| compound | space group | case | method | remark | result | measured |
|---|---|---|---|---|---|---|
| monoclinic Hf4S5Te3 | Pm | uniaxial ε_[100] = +1.6%, ε⊥ = 0 | HSE06+D3(BJ) | - | strain energy per atom 2.268 meV per atom; uniaxial stress (tension positive) 1.887 GPa | - |
| scheelite lanthanum orthoniobate | - | -0.8% (001) biaxial strain | r2SCAN | - | strain perpendicular to the (001) plane 0.719 % | - |
| tetragonal BaSiN2 | I-42d | - | PET-MAD-S 1.6 (machine-learned potential) | - | volume 14.3 Å^3/atom | BaSiN2 (Cmce): volume 15.09 Å³/atom (150 K, diffraction) |
| Au6MgAl | Fm-3m | - | PET-OMat-S (machine-learned potential) | - | lowest zone-center optical phonon frequency (negative if imaginary) -29.71 1/cm | - |
| cubic BaCaAuP | F-43m | - | PBEsol0 | - | computed VBM–CBM gap 1.40 eV | - |
| NbV2B6 | P6/mmm | - | PBEsol | - | formation enthalpy -0.77 eV atom⁻¹ | - |
| AlIn5P6 | P-31m | - | vdW-DF3-opt2 | doubtful: the cell and its end members may not have kept one structure | E_mix (ref. AlP and InP, both P63/mmc) 29.05 meV per atom | - |
| orthorhombic Mo5W | Cmmm | - | PBEsol | - | volume 15.4 Å^3/atom | - |
| cubic NbPt2 | Fd-3m | - | PBEsol | without LO-TO splitting | ω_max(Γ) 307 1/cm | - |
| trigonal ZrAg5O3 | P31m | - | SevenNet-0 (machine-learned potential) | - | C44 23.35 GPa; Poisson's ratio (Hill) 0.391 | - |
| rhombohedral BiSbSeTe2 | R-3m | - | r2SCAN+rVV10 | - | volume 32.0 Å^3/atom | - |
| rhombohedral Mg4ZnSe5 | R3m | - | r2SCAN | - | static εr 7.3 | - |
| rhombohedral YInSe2 | R-3m | - | HSE06 | - | computed VBM–CBM gap 1.25 eV | - |
| rhombohedral SnGe3 | R3m | biaxially strained by +1% in the (0001) plane, cell otherwise fixed | SevenNet-l3i5 (machine-learned potential) | - | strain energy per atom 1.917 meV per atom; average in-plane stress (tensile positive) 1.143 GPa | - |
| Nb2Ru | P-3m1 | at 2 GPa | PBEsol | - | volume 15.9 Å^3/atom | - |
| orthorhombic LaYPtGe | Amm2 | - | PBEsol | - | D_calc 8.646 g cm⁻³; avg. NN distance rNN 2.866 angstrom; lattice parameter a 4.306 angstrom; b-axis length 4.032 angstrom; cell length c 10.96 angstrom; mean distance d_avg of the 3 nearest atoms from the Pt site 2.819 angstrom | - |
| monoclinic HfZrSe2Te2 | Cm | biaxially strained by +3% in the (100) plane, cell otherwise fixed | r2SCAN+D3(BJ) | - | lowest zone-center optical phonon frequency (negative if imaginary) 58.19 1/cm | - |
| monoclinic Ag2CdSnSTe3 | Cm | ε_[010] = -2%, uniaxial | r2SCAN | - | volume 31.1 Å^3/atom | - |
| rhombohedral tungsten disulphide | - | - | HSE06 | - | computed VBM–CBM gap 1.56 eV | optical gap 2.07 eV (3R) |
| orthorhombic Sc4Se3SCl4 | Fmm2 | - | LDA | - | computed VBM–CBM gap 1.31 eV | - |
| rhombohedral Mg6SeTe5 | R3 | +3% (10-10) biaxial strain | rev-vdW-DF2 | - | computed minimum direct band gap 1.879 eV | - |
| tetragonal tungsten monosulfide | I41md | constrained to the NbS lattice | PET-MAD-S 1.6 (machine-learned potential) | - | lowest zone-center optical phonon frequency (negative if imaginary) -76.53 1/cm | - |
| trigonal Sr3Ti2SnO9 | P-3m1 | - | r2SCAN | doubtful | directionally averaged hole effective mass (harmonic mean) 1.131 m_e | - |
| alpha-SnS | Pnma | +1.2% biaxial strain in the (010) plane | PBEsol | doubtful: it relaxed to a cell whose proportions differ from the given one's by over 8% | lowest zone-center optical phonon frequency (negative if imaginary) 37.06 1/cm; mean phonon thermal conductivity κph at a temperature of 300 K 1.972 W/(m K); lattice thermal conductivity (κxx + κyy + κzz)/3 at 300 K with one isotope per element 2.008 W/(m K) | unstrained SnS (Pnma): thermal conductivity 1.918 W/(m K) (polycrystal, 99% dense, 323 K, total conductivity from thermal diffusivity) |
| trigonal CsNaAg2Te2 | P-3m1 | - | SevenNet-0+D3(BJ) (machine-learned potential) | - | incompressibility 25 GPa | - |
| monoclinic InGaAlN3 | Cm | - | EV93 | doubtful | directionally averaged hole effective mass (harmonic mean) 0.461 m_e | - |
| stannite Cu2CdSiTe4 | I-42m | biaxially strained by +3% in the (110) plane, cell otherwise fixed | r2SCAN+D3(BJ)-ATM | - | computed VBM–CBM gap 0.49 eV | - |
| tetragonal YPdHgGe2 | I-4m2 | constrained to the YPdZnGe2 lattice | MACE-MPA-0 (machine-learned potential) | - | lowest zone-center optical phonon frequency (negative if imaginary) 48.46 1/cm | - |
| hexagonal Hf2GeN | P63/mmc | biaxially strained by +2.4% in the (0001) plane, cell otherwise fixed | LAK | - | computed VBM–CBM gap 0.00 eV | - |
| MoTiAl2 | P4/mmm | - | r2SCAN | - | formation enthalpy -0.36 eV atom⁻¹ | - |
| tetragonal SrMgZnGa2 | I-4m2 | under an applied pressure of 1 GPa | HISS | without LO-TO splitting | ω_max(Γ) 249 1/cm | - |
| hexagonal CaLa3 | P-6m2 | constrained to the CaY3 lattice | PBEsol | - | electronic density of states near the Fermi level (within about 0.2 eV) 1.527 states/eV per atom; intraband plasma frequency ωp (isotropic average) 3.408 eV; ωp (basal plane) 3.915 eV; unscreened plasma frequency along c 2.048 eV; mean ρ0 × λ over crystal directions 13.80 10⁻¹⁶ Ω m²; basal-plane ρλ 10.72 10⁻¹⁶ Ω m² | - |